Computed values

WC run on GaPt2CaSr in C2 finished: density of states within about 0.4 eV of the Fermi level = 0.427 states/eV per atom
HSE06+D3 run on magnesium metagermanate in P21/m finished: lattice constant a = 5.524 Å, lattice constant b = 2.974 Å, lattice constant c = 7.454 Å, density = 3.970 g/cm³, mean distance to the nearest neighbour = 1.785 Å, β of the conventional cell = 98.10 ° [measured: MgGeO3 (ilmenite, R-3): density = 4.97 g/cm³]
DFT-HSE06 run on Ta5Ti in P2/m finished: calculated band gap = 0.00 eV
LDA+SOC run on Co2Si in P-62m finished: density of states within about 0.2 eV of the Fermi level = 1.120 states/eV per atom, largest spin moment on one atom = 0.864 μB, largest orbital moment on one atom, in size = 0.060 μB
DFT-PBEsol run on NbNi2 in Immm, +2.4% biaxial strain in the (001) plane (remark: without LO-TO splitting) finished: highest zone-center phonon frequency = 239 cm⁻¹
DFT-HSE06 run on fluorite cerium dioxide, under uniaxial strain of +2.4% in the [110] direction finished: calculated smallest direct gap = 3.603 eV [measured: unstrained CeO2 (fluorite, Fm-3m): smallest direct gap = 3.37 eV (powder, diffuse reflectance)]
DFT-r2SCAN run on ordered Rb0.5K0.5Cl in Fm-3m (remark: without LO-TO splitting) finished: highest zone-center phonon frequency = 137 cm⁻¹
CAM-B3LYP run on Bi2S2Se in R-3m finished: calculated band gap = 4.17 eV
DFT-r2SCAN run on HfTiTa2Ge2 in I4mm finished: lattice constant a = 3.826 Å, lattice constant c = 14.49 Å, density = 11.48 g/cm³, mean distance to the nearest neighbour = 2.701 Å, mean distance from Hf to its 5 nearest neighbours = 2.744 Å
WC run on ordered Mg0.25Cd0.75S0.75Se0.25 in P3m1, (0001) biaxial strain, ε∥ = +2.4%, ε⊥ = 0 finished: energy relative to the unstrained cell = 11.53 meV/atom, mean in-plane stress, positive in tension = 2.882 GPa
DFT-PBEsol run on Cd7Se6Te in R3m finished: lowest optical phonon at the zone centre (negative if imaginary) = 17.61 cm⁻¹
SevenNet-l3i5 (machine-learned potential) run on ordered Ta0.5Nb0.5As0.5P0.5 in Pmm2, (001) biaxial strain, ε = -1% finished: volume = 16.9 Å³ per atom
DFT-PBEsol run on hcp Ru in P63/mmc finished: elastic constant C33 = 697.0 GPa, elastic constant C44 = 204.6 GPa, Poisson's ratio (Hill average) = 0.247, longitudinal speed of sound in a polycrystal = 7.099 km/s, transverse speed of sound in a polycrystal = 4.115 km/s, elastic Debye temperature = 573.6 K [measured: C33 = 624 GPa (hexagonal, single crystal, 298 K), C44 = 180.6 GPa (hcp, single crystal, 298 K, adiabatic), Poisson's ratio = 0.25 (hcp, 298 K, annealed), longitudinal speed of sound = 6530 m/s, transverse speed of sound = 3740 m/s (hcp), Debye temperature = 580 K (A3)]
DFT-HSE06 run on MgAu2SiTe4 in I-4 finished: calculated smallest direct gap = 0.931 eV
DFT-r2SCAN run on MnCuAs in P4/nmm (remark: not the ground state; doubtful: it relaxed to a cell whose proportions differ from the given one's by over 8%) finished: net magnetic moment = 1.48 μB per atom
DFT-PBEsol run on Ga4InAsN3Sb in Cm finished: density of states within about 0.4 eV of the Fermi level = 0.117 states/eV per atom, energy of mixing from InGa4As4Sb and InGa4N4Sb in the Cm structure = 90.91 meV/atom